Cd2HgSeTe2 (#119) by r2SCAN meta-GGA → bulk modulus 44 GPa
ordered Ba0.5Sr0.5TiO3 (#123), +1.5% (001) biaxial strain by PET-OMat-S (machine-learned potential) → volume 12.9 Å³/atom
MoP (P-6m2) by revPBE → density of states within about 0.2 eV of the Fermi level 0.412 states/eV per atom, mean Fermi velocity 5.916 10⁵ m/s
GeSiC2 (P-6m2), P-6m2 order with 0% unlike pairs by rev-vdW-DF2 → lattice constant a 3.168 Å, lattice constant c 6.897 Å, density 3.456 g/cm³, mean distance to the nearest neighbour 1.829 Å
GeSi3O8 (Cmmm), +1.6% biaxial strain in the (001) plane by GLLB-SC → mean electron mass 0.46 m_e
Pt4S3Se5 (P3m1), +4.5% shear strain between [0001] and [1-100] by rev-vdW-DF2 → density of states within about 0.4 eV of the Fermi level 0.222 states/eV per atom, energy relative to the unstrained cell 3.955 meV/atom, shear stress 1.364 GPa
perovskite europium titanate (#221), under 12 GPa pressure by GGA-PBE → net moment 1.39 μB/atom; vs experimental value: EuTiO3 (I4/mcm) at ambient pressure: saturation moment per atom 1.386 μB (powder, in a saturating field, 1.3 K, saturation magnetisation above 1.4 T)
ordered In0.125Ga0.75Al0.125N (#6), -1% (010) biaxial strain by r2SCAN meta-GGA → energy relative to the unstrained cell 2.811 meV/atom, mean in-plane stress, positive in tension -3.864 GPa
Ti2CdPb (#74) by GGA-PBE → density 8.687 g/cm³, mean distance to the nearest neighbour 2.963 Å, lattice constant a 8.501 Å, lattice constant b 8.623 Å, lattice constant c 8.666 Å
Mo6SbS8 (#148), +3% (0001) biaxial strain by DFT-LDA → density of states within about 0.4 eV of the Fermi level 0.464 states/eV per atom, energy relative to the unstrained cell 14.73 meV/atom, mean in-plane stress, positive in tension 4.166 GPa
tetragonal PbTiO3 (P4mm), -1.2% biaxial strain in the (100) plane by revPBE → volume 14.2 Å³/atom; vs experimental value: unstrained PbTiO3 (P4mm): volume 12.68 Å³/atom (298 K, diffraction)
PbZnO2 (P4mm), at 6 GPa by HSE06@PBE → theoretical band gap 2.22 eV